First-principles data

compound  space group  system  experiment  functional  remark  average volume per atom [Å3/atom]
Ca2F6Sr  P-31m, No. 162  (0001) plane strained biaxially by +0.8%  -  PET-OMat-S (machine-learned potential)  -  17.5
ordered V3Ge0.5Sn0.5  Pm-3, No. 200  -  -  r2SCAN meta-GGA  -  14.2
Ga6PAs4Sb  P3m1  -  -  HISS  -  22.9
As2SeTeTi2  Imm2, No. 44  -  -  HSE06 hybrid DFT  -  18.7
ordered Mg0.5Zn0.5Se  R3m, No. 160  -  -  PBEsol+U  -  23.8
PbSiO3  Pm-3m  -4.5% biaxial strain in the (001) plane  unstrained PbSiO3 (P2/c): volume 14.93 Å³/atom (diffraction)  rMS-RPBEl  -  10.1
AcAlLi2SSe3  Cm, No. 8  -  -  r2SCAN meta-GGA  -  23.3
MoPtRh  I4mm, No. 107  -  -  DFT-LDA  -  14.3
A15 SbV3  Pm-3n, No. 223  -  volume 15.07 Å³/atom (diffraction)  MACE-MPA-0 (machine-learned potential)  -  15.1
CGeSi2  Cm, No. 8  -  -  DFT (PBEsol)  -  13.2
IrPSb  P21/c, No. 14  -  -  BEEF-vdW  -  19.1
Mo3V  P4/mmm, No. 123  -  -  vdW-DF3-opt2  -  14.9
AlW  P-1, No. 2  -  -  r2SCAN+SOC  -  15.2
K2Na2TiTe4  C222  +2% biaxial strain in the (100) plane  -  DFT (PBEsol)  -  40.3
Mg2P2Sr  P-3m1, No. 164  ε_[0001] = +1.6%, uniaxial  -  DFT-LDA  -  22.5
AuNi2  I4/mmm  -  -  HSE06 hybrid DFT  doubtful: the cell isn't fully relaxed  13.9